Computed values

Calculations on iseite (Mn2Mo3O8) with rVV10 yield a ΔH_f of -1.96 eV/atom.
With HSE06, we obtain for L12 LuPt3 [Pm-3m] a ΔH_f of -1.16 eV/atom.
With r2SCAN, we obtain for Heusler Rh2MnGe [Fm-3m] a ΔH_f of -0.59 eV/atom.
Calculations on cubic Laves phase LuAl2 with r2SCANh yield a ΔH_f of -0.55 eV/atom.
With rev-vdW-DF2, we obtain for alpha-strontium orthophosphate a ΔH_f of -3.06 eV/atom. When it is measured, the formation enthalpy is -987.3 kcal/mol (298 K).
Calculations on dilead trioxide [P21/c] with PBE yield a ΔH_f of -0.93 eV/atom. Experimentally, Pb2O3 (P21/c) has a formation enthalpy of -491.7 kJ/mol (298 K).
Calculations on antifluorite disodium telluride with PBE0 yield a ΔH_f of -1.07 eV/atom. Experiment gives it a formation enthalpy of -343.2 kJ/mol.
Calculations on beta-disodium disulfide with OFR2 yield a ΔH_f of -0.90 eV/atom. Experimentally, it has a formation enthalpy of -398 kJ/mol, or -1.03 eV/atom (powder, 298.15 K, experimental value quoted from the National Bureau of Standards tables).
Calculations on K2Ce(PO4)2 [I41/amd] with vdW-DF2 yield a ΔH_f of -2.73 eV/atom.
Calculations on Ru2VSi [Fm-3m] with optB88-vdW yield a ΔH_f of -0.49 eV/atom.
Calculations on MgCu2-type GdAl2 with revPBE+D3 yield a ΔH_f of -0.56 eV/atom.
Calculations on K2Mn(SO4)2·2H2O [P-1] with rev-vdW-DF2 yield a ΔH_f of -1.54 eV/atom. When K2Mn(SO4)2(H2O)2 (phase not stated) is measured, the formation enthalpy is -743.7 kcal/mol, or -1.697 eV/atom (298 K).
With PBE0, we obtain for lutetium nickel borocarbide [I4/mmm] a ΔH_f of -0.46 eV/atom.
With r2SCAN0, we obtain for sinoite (disilicon dinitride oxide) a ΔH_f of -1.90 eV/atom. When it is measured, the formation enthalpy is -887.5 kJ/mol (sinoite, 298.15 K).
Calculations on rock-salt scandium mononitride with r2SCAN yield a ΔH_f of -2.18 eV/atom. In the lab, ScN (Fm-3m) shows a formation enthalpy of -285 kJ/mol (298 K).
Calculations on TiAu2 [I4/mmm] with r2SCAN+rVV10 yield a ΔH_f of -0.49 eV/atom.
With BEEF-vdW, we obtain for γ-trisilicon tetranitride a ΔH_f of -0.87 eV/atom. Experimentally, it has a formation enthalpy of -776 kJ/mol (powder, oxide melt drop solution calorimetry).
Calculations on lawsonite (CaAl2Si2O7(OH)2·H2O) [Cmcm] with vdW-DF-cx yield a ΔH_f of -2.45 eV/atom. As measured, CaAl2Si2O7(OH)2·H2O (Cmcm) has a formation enthalpy of -4858.5 kJ/mol for CaAl2Si2O8(H2O)2 (lawsonite).
With BEEF-vdW, with its ensemble's spread, we obtain for zinc-blende indium(III) antimonide [F-43m] a ΔH_f of -0.12 eV/atom. In experiments on it, the formation enthalpy is -7.44 kcal/mol (298 K).
With r2SCAN+D4, we obtain for W5B21 [P63/m] a ΔH_f of -0.24 eV/atom.
Calculations on rutile-type ferrous fluoride with BEEF-vdW yield a ΔH_f of -2.12 eV/atom. As measured, it has a formation enthalpy of -711.3 kJ/mol (298 K).
Calculations on spinel CdCr2S4 [Fd-3m] with RPBE yield a ΔH_f of -0.69 eV/atom.
Calculations on CuSO4·5H2O [P-1] with LDA yield a ΔH_f of -1.32 eV/atom. In experiments on CuSO4·5H2O (P-1), the formation enthalpy is -2279.7 kJ/mol for CuSO4(H2O)5.
Calculations on half-Heusler ZrCoSb [F-43m] with RPBE yield a ΔH_f of -0.72 eV/atom.
Calculations on barium chromate(VI) [Pnma] with r2SCAN yield a ΔH_f of -2.58 eV/atom. Experimentally, it has a formation enthalpy of -342.2 kcal/mol, or -2.473 eV/atom (298 K).
Calculations on Magnéli phase W10O29 with HSE06, corrected for spin-orbit coupling yield a ΔH_f of -2.10 eV/atom. As measured, it has a formation enthalpy of -16200 kJ/mol for W20O58 (monoclinic).
Calculations on GdPdBi [F-43m] with r2SCANh yield a ΔH_f of -1.09 eV/atom.
Calculations on orthorhombic samarium orthoaluminate with rVV10 yield a ΔH_f of -3.48 eV/atom. In experiments on it, the formation enthalpy is -1790 kJ/mol (perovskite, 298 K).
With r2SCAN+D3, we obtain for thallium arsenic selenide [R3m] a ΔH_f of -0.38 eV/atom.
Calculations on NaCl-type ytterbium(II) sulfide with HSE06 yield a ΔH_f of -2.28 eV/atom. In experiments on YbS (Fm-3m), the formation enthalpy is -97.9 kcal/mol (298 K).
With HSE06, we obtain for rock-salt cerium mononitride a ΔH_f of -1.51 eV/atom. When it is measured, the formation enthalpy is -78 kcal/mol (298 K).
Calculations on lacunar spinel GaV4Se8 [F-43m] with revPBE+D3 yield a ΔH_f of -0.71 eV/atom.